According to r2SCAN+D3(BJ), C12H12CrO6 (space group R3) (1.5 GPa) (remark: without LO-TO splitting) has a maximum zone-center phonon frequency (no LO-TO splitting) of 3297 1/cm.
According to SevenNet-0+D3(BJ) (machine-learned potential), SnGeSSe3 (space group P3m1) (+0.8% biaxial strain in the (0001) plane) has a strain energy of 1.086 meV per atom and an average in-plane stress (σ_xx + σ_yy)/2 (tensile > 0) of 0.896 GPa.
According to r²SCAN, In3GaP3Sb (space group Cm) (+1.5% uniaxial strain along [010]) has a strain energy of 1.457 meV per atom and a uniaxial tensile stress (negative in compression) of 1.198 GPa.
According to rVV10, C10H24N2NiO6 (space group C2) (4 GPa) has an average volume per atom of 7.2 Å^3/atom. When C10H24N2NiO6 (C2) at ambient pressure is measured, the volume is 8.98 Å³/atom (293 K, diffraction).
According to GGA-PBEsol, MgLa4Ag2Zn intermetallic (space group R-3m) has a heat of formation of -0.18 eV/atom.
According to PET-OMat-S (machine-learned potential), Ag2SiS3 (space group Cc) has an average volume per atom of 21.7 Å^3/atom.
According to r2SCAN+rVV10, PtZrTiSe6 (platinum zirconium titanium selenide) (space group Cm) has a D_calc of 6.412 g/cm³, a mean nearest-neighbor separation of 2.529 Å, a lattice parameter a of 18.44 Å, a b-axis length of 3.691 Å, a lattice parameter c of 6.150 Å and a conventional unit cell angle β of 90.70 °.
At the DFT-LDA level, Ti3Al3CN5 (space group P3m1) shows an average volume per atom of 8.8 Å^3/atom.
According to GGA-PBEsol, Ag3InSn2 intermetallic (space group P6/mmm) has a calculated E_gap of 0.00 eV.
According to HSE, PbGe14Si (space group P3m1) (at 3 GPa) has a calculated E_gap of 0.00 eV.
At the GGA-PBEsol level, Fe3Cu5 intermetallic (space group P2/m) (remark: doubtful: the cells may be in different spin or electronic states, so their differences needn't come from the stated change) shows a heat of formation of 0.18 eV/atom.
At the HSE level, In3BAl2Sb6 (space group Pmm2) shows a calculated lowest direct bandgap of 0.461 eV.
At the HSEsol level, MgMnCo2 intermetallic (space group R-3m) (remark: doubtful) shows an average volume per atom of 14.8 Å^3/atom.
At the MACE-MPA-0 (machine-learned potential) level, Ir2Ga2Ge (iridium gallium germanide) (space group P-3m1) (remark: doubtful: it relaxed to a cell whose proportions differ from the given one's by over 8%) shows a heat of formation of -0.35 eV/atom.
According to HSE, Ir2Ta intermetallic (space group Pnma) has a density of electronic states g(E) within roughly 0.4 eV on either side of the Fermi level of 0.356 states/eV per atom.
According to GGA-PBEsol, LaY5As6 (lanthanum yttrium arsenide) (space group C2/m) (+1% biaxial strain parallel to (010)) has a density of electronic states g(E) within roughly 0.4 eV on either side of the Fermi level of 0.138 states/eV per atom, a strain energy of 2.283 meV per atom and an average in-plane stress (σ_xx + σ_yy)/2 (tensile > 0) of 1.514 GPa.